DFT results

When B2 ScPt (Pm-3m) is calculated with MS2, the cell volume per atom is 17.6 Å^3/atom. As measured, it has a volume of 17.45 Å³/atom (diffraction).